Calculated properties

formula & space group & system & theory & remark & result & lab value \\
\hline
CsLaTe$_{2}$ & P6$_{3}$/mmc & neutral Cs vacancy, 32-atom cell & PBEsol+D3(BJ) & - & theoretical widest gap near the Fermi level 1.667 eV; theoretical gap between filled and empty levels 0.000 eV & - \\
Ga$_{5}$P$_{4}$Sb & Cm & neutral Sb-on-P antisite defect (site 4 of 4), 30-atom cell & ωB97X & - & theoretical widest gap near the Fermi level 5.035 eV; theoretical gap between filled and empty levels 5.035 eV & - \\
monoclinic InSeO3F & P2_1/m & phosphorus atom occupying an oxygen lattice site (P_O) (2-fold site), 1/12 substitution & HSE & - & theoretical widest gap near the Fermi level 1.962 eV; theoretical gap between filled and empty levels 1.962 eV; net spin moment of the cell 1 μB; largest spin moment on one atom 0.461 μB & - \\
MoIn$_{2}$SbO$_{8}$ & Cmmm & neutral O vacancy (next to 2 In and 1 Sb), 24-atom cell & HSE & not the ground state; doubtful & theoretical widest gap near the Fermi level 1.066 eV & - \\
Zn$_{8}$SeTe$_{7}$ & Pmm2 & Cu dopant on a Zn site (site 5 of 6), 1 in 16 & DFT-LDA & - & theoretical widest gap near the Fermi level 0.707 eV; theoretical gap between filled and empty levels 0.000 eV & - \\
MgHg$_{4}$Zn$_{3}$S$_{8}$ & P3m1 & - & DD-RSH-CAM & - & theoretical widest gap near the Fermi level 1.837 eV; theoretical gap between filled and empty levels 1.837 eV & - \\
NaBe$_{4}$As$_{3}$ & P4/mmm & Li dopant on a Na site, 1 in 8 & HSE & - & theoretical widest gap near the Fermi level 0.716 eV; theoretical gap between filled and empty levels 0.716 eV & - \\
CdZnSeTe & Pmn21 & In substituting for Zn, 1 in 8 & DFT-LDA & doubtful & theoretical widest gap near the Fermi level 0.344 eV & - \\
Na$_{2}$AgTlF$_{6}$ & R3 & - & DD-RSH-CAM & doubtful & theoretical widest gap near the Fermi level 5.831 eV & - \\
wurtzite MgTe & - & Hf dopant on a Mg site, 1 in 18 & r²SCAN & - & theoretical widest gap near the Fermi level 2.418 eV; theoretical gap between filled and empty levels 0.632 eV & undoped MgTe (β, wurtzite, P63mc): band gap 3.49 eV (direct) \\
Be$_{2}$ZnSe$_{3}$ & Cc & S dopant on a Se site (site 1 of 3), 1 in 18 & HSE & - & theoretical widest gap near the Fermi level 3.591 eV; theoretical gap between filled and empty levels 3.591 eV & - \\
VAl$_{2}$Cl$_{8}$ & C2/c & neutral Al vacancy, 44-atom cell & DFT-LDA & doubtful & theoretical widest gap near the Fermi level 0.945 eV & - \\
InGa$_{3}$As$_{2}$Sb$_{2}$ & C2 & Ti dopant on an In site, 1 in 4 & r²SCAN & - & theoretical widest gap near the Fermi level 0.467 eV; theoretical gap between filled and empty levels 0.467 eV & - \\
columbite-type SnO$_{2}$ & - & - & HSE & - & theoretical widest gap near the Fermi level 3.217 eV; theoretical gap between filled and empty levels 3.217 eV & SnO2 (Pbcn): band gap 3.74 eV (film, optical transmission) \\
PbFe$_{2}$HfO$_{6}$ & Amm2 & - & TPSSh & not the ground state & theoretical widest gap near the Fermi level 1.440 eV; theoretical gap between filled and empty levels 1.440 eV; largest spin moment on one atom 4.028 μB & - \\
TiS$_{3}$ & P2$_{1}$/m & Mo dopant on a Ti site, 1 in 8 & r²SCAN+D3(BJ) & - & theoretical widest gap near the Fermi level 0.269 eV; theoretical gap between filled and empty levels 0.269 eV & undoped TiS3 (P21/m): band gap 1.07 eV (optical absorption) \\
MgZn$_{4}$Te$_{5}$ & I$\bar{4}$m2 & Se dopant on a Te site (site 1 of 3), 1 in 25 & TM & - & theoretical widest gap near the Fermi level 1.613 eV; theoretical gap between filled and empty levels 1.613 eV & - \\
Na2LaBiTe4 & P2/m & neutral La-on-Na antisite (site 2 of 2), 32-atom cell & HSE & - & theoretical widest gap near the Fermi level 1.825 eV & - \\
H$_{2}$VSeO$_{5}$ & P$\bar{1}$ & - & HSE06+D3(BJ) & doubtful & theoretical widest gap near the Fermi level 3.304 eV & - \\
Mg2Al2Se3Te2 & P-3m1 & neutral Xe interstitial, 63-atom cell & r²SCAN & - & theoretical widest gap near the Fermi level 2.293 eV; theoretical gap between filled and empty levels 2.293 eV & - \\
BaGa4O7 & C2/c & N substituting for O (site 3 of 4), 1 in 14 & DSH & - & theoretical widest gap near the Fermi level 5.058 eV; theoretical gap between filled and empty levels 5.058 eV; net spin moment of the cell 1 μB; largest spin moment on one atom 0.704 μB & - \\
FeSO$_{4}$ & Pmn2$_{1}$ & neutral O vacancy (site 1 of 3), 24-atom cell & r²SCANh & not the ground state & theoretical widest gap near the Fermi level 2.736 eV; theoretical gap between filled and empty levels 2.736 eV; net spin moment of the cell 16 μB; largest spin moment on one atom 3.631 μB & - \\
InS & Pnnm & - & GGA-PBEsol & doubtful: it relaxed to a cell whose proportions differ from the given one's by over 8% & theoretical widest gap near the Fermi level 0.782 eV; theoretical gap between filled and empty levels 0.782 eV & band gap 2.07 eV (β, orthorhombic, indirect) \\
CaHfSiO$_{5}$ & C2/c & B dopant on a Si site, 1 in 4 & MGGAC & - & theoretical widest gap near the Fermi level 4.672 eV; theoretical gap between filled and empty levels 1.129 eV & - \\
RaSr3S4 & Cmmm & - & r²SCAN & - & theoretical widest gap near the Fermi level 2.777 eV; theoretical gap between filled and empty levels 2.777 eV & - \\
LiZn$_{2}$GaO$_{4}$ & I$\bar{4}$2m & - & HSE & - & theoretical widest gap near the Fermi level 3.604 eV; theoretical gap between filled and empty levels 3.604 eV & - \\
Cs$_{2}$Li$_{3}$GaO$_{4}$ & Ibam & Se dopant on an O site, 1 in 16 & HSE & - & theoretical widest gap near the Fermi level 4.629 eV; theoretical gap between filled and empty levels 4.629 eV & - \\
Ruddlesden–Popper Ba$_{3}$Sn$_{2}$O$_{7}$ & - & In dopant on a Sn site, 1 in 4 & HSE & doubtful: the cell isn't fully relaxed & theoretical widest gap near the Fermi level 2.825 eV; theoretical gap between filled and empty levels 0.302 eV; net spin moment of the cell 1 μB; largest spin moment on one atom 0.761 μB & - \\
GaB2P2Sb & P3m1 & As substituting for P (next to 3 B and 1 Ga), 1 in 8 & r²SCAN & - & theoretical widest gap near the Fermi level 0.383 eV; theoretical gap between filled and empty levels 0.383 eV & - \\
Cs$_{2}$NaAuF$_{6}$ & I4/mmm & O dopant on a F site (6-fold site), 1 in 18 & GGA-PBEsol & - & theoretical widest gap near the Fermi level 2.294 eV; theoretical gap between filled and empty levels 0.385 eV & - \\
monoclinic AlNbO$_{4}$ & C2/m & Ta dopant on an Al site, 1 in 6 & GGA-PBEsol & - & theoretical widest gap near the Fermi level 3.232 eV; theoretical gap between filled and empty levels 0.000 eV & - \\
ferroelectric LiNbO$_{3}$ & R3c & - & HSE & - & theoretical widest gap near the Fermi level 5.046 eV; theoretical gap between filled and empty levels 5.046 eV & band gap 4.2 eV (trigonal, single crystal) \\